W2Mo2SSe7 (space group Cm), neutral S-on-Se antisite (site 5 of 7), 24-atom cell by PBE+D3(BJ) -> average outward movement of the atoms coordinating the defect site -0.024 angstrom, maximum change in position of a host atom 0.024 angstrom
orthorhombic AuIn2AgSn (space group Amm2) by GGA-PBEsol -> mean atomic volume 21.6 A^3/atom
orthorhombic ordered In0.25Sc0.75N (space group Pmm2), manganese on the scandium site (site 3 of 3), under +2% of biaxial strain in the (001) plane ({10-10} on the underlying hexagonal axes), 1 in 12 by MACE-MPA-0 (machine-learned potential) -> substitution energy 3.71 eV
orthorhombic NiSi(010) surface (space group Pmmn), 4.9 Å film by LDA (VWN) -> computed VBM–CBM gap 0.00 eV [expt.: bulk NiSi (Pnma): band gap 0 eV (a metal, no gap)]
monoclinic ordered WSe0.25Te1.75 (space group Pm), nanosheet, 2 layers by PBE+D3(BJ) -> electron work function 4.31 eV
rhombohedral ordered InSe0.5S0.5 (space group R3m), nanosheet, 1 layer by PBE+D3(BJ) (remark: doubtful) -> CBM depth below vacuum 4.54 eV
monoclinic MoReS4 (space group Pm) by PBE+D3(BJ) -> cell parameter a 5.464 angstrom, cell length b 3.114 angstrom, c 6.272 angstrom, mass per unit volume 6.672 g/cm3, mean nearest-neighbor separation 2.386 angstrom, conventional unit-cell parameter β 106.8 degrees
tetragonal LaC2(110) surface (space group I4/mmm), 11.0 Å film by GGA-PBEsol -> electron work function 2.51 eV
TiTa2Nb3N6 (space group P3m1) by r²SCAN -> cell parameter a 2.941 angstrom, c 17.09 angstrom
tetragonal Bi2O2Te (space group I4/mmm) by LDA -> density of states N(E) averaged over approximately EF ± 0.2 eV 0.044 states/eV per atom
trigonal Ti2HfCN2 (space group P-3m1), zirconium on the titanium site, 1 in 8 by r²SCAN -> cell parameter a 3.136 angstrom, c 7.586 angstrom, avg. dopant–NN distance (6 neighbors) 2.260 angstrom, per-atom volume change ΔV/V0 2.332 %
YP (space group Fm-3m), (001) surface, 11.2 Å film by rev-vdW-DF2 -> electron work function 4.35 eV
Pt, neutral boron interstitial, 27-atom cell by LDA (remark: doubtful) -> density of states N(E) averaged over approximately EF ± 0.4 eV 1.351 states/eV per atom
Cu (space group Fm-3m), neutral H interstitial, 27-atom cell, from the pure elements by GGA-PBEsol -> formation energy E_f 0.32 eV
tetragonal Hf2Si2PI (space group P4mm), neutral vacant hafnium site (next to 4 I and 4 Si), 24-atom cell by LDA -> density of states N(E) averaged over approximately EF ± 0.4 eV 0.326 states/eV per atom
tetragonal ordered Ga0.6Al0.4Sb(100) surface (space group I-4m2), 4.4 Å film by GGA-PBE -> valence band maximum below the vacuum level 4.95 eV
1T-TiS2, neutral interstitial titanium, 27-atom cell, Ti-rich by r²SCAN+rVV10 (remark: doubtful: it includes the strain energy of another functional's geometry) -> formation energy E_f -2.94 eV
FeNiB (space group Ima2) by MACE-MPA-0 (machine-learned potential) (remark: without LO-TO splitting) -> highest phonon wavenumber at q = 0 (without LO–TO splitting) 486 cm^-1
orthorhombic Si3GeSn2(010) surface (space group Imm2), 8.3 Å film, hydrogen-capped by r²SCAN -> valence band maximum below the vacuum level 4.55 eV
monoclinic YGaAlN3 (space group P2_1) by GGA-PBEsol -> hole effective mass (harmonic mean over directions) 1.347 m_e, isotropic shear modulus μ (Hill approximation) 66.33 GPa, isotropic Young's modulus in the Voigt–Reuss–Hill (VRH) scheme 175.6 GPa, Poisson's ratio from the Hill-averaged bulk and shear moduli 0.323, longitudinal sound velocity vl (polycrystalline) 7.164 km/s, polycrystalline transverse sound velocity 3.660 km/s
SnZnSi2O6 (space group C2/c), (001) surface, 10.2 Å film by GGA-PBEsol -> valence band maximum below the vacuum level 6.18 eV
MoSiC2 (space group P63mc) by LDA (remark: doubtful: it includes the strain energy of another functional's geometry) -> formation enthalpy 0.30 eV per atom
monoclinic WSSe (space group Cm), nanosheet, 2 layers by LDA (remark: doubtful) -> valence band maximum below the vacuum level 5.07 eV
trigonal Cd3Zn3S5Se (space group P3m1), neutral vacant sulfur site (site 3 of 5), 36-atom cell, from the pure elements by GGA-PBEsol -> formation energy E_f 3.13 eV
orthorhombic RuNiSi2(010) surface (space group Pmn2_1), 16.4 Å film by LDA (remark: doubtful: it includes the strain energy of another functional's geometry) -> surface energy 3.22 J/m^2
trigonal PtPd3Te4Se4 (space group P3m1), sulfur on the selenium site (site 2 of 4), 1 in 12 by GGA-PBE -> density of states N(E) averaged over approximately EF ± 0.4 eV 0.410 states/eV per atom
monoclinic Al2B3P5(010) surface (space group Cm), 6.8 Å film by HSE06@PBE -> CBM depth below vacuum 4.40 eV
HfSn2S6 (space group R-3), sheet, 2 layers by PBE+D3(BJ) -> computed VBM–CBM gap 0.96 eV
GdScO3 (space group Pnma), (001) surface, 8.2 Å film by GGA-PBEsol -> net spin moment 1.40 μB/atom
rhombohedral ordered Mg0.75Zn0.25SiN2 (space group R-3m) by SevenNet-l3i5 (machine-learned potential) -> isotropic shear modulus μ (Hill approximation) 120.0 GPa, isotropic Young's modulus in the Voigt–Reuss–Hill (VRH) scheme 304.5 GPa, elastic stiffness c11 465.4 GPa, elastic stiffness c12 173.7 GPa, elastic stiffness c13 65.22 GPa, elastic stiffness c33 448.6 GPa
monoclinic Bi4PO4Cl(010) surface (space group C2/m), 3.8 Å film by vdW-DF-C09 -> CBM depth below vacuum 3.35 eV
CuPt-ordered InAs0.5Sb0.5 by SevenNet-0 (machine-learned potential) -> mean atomic volume 33.0 A^3/atom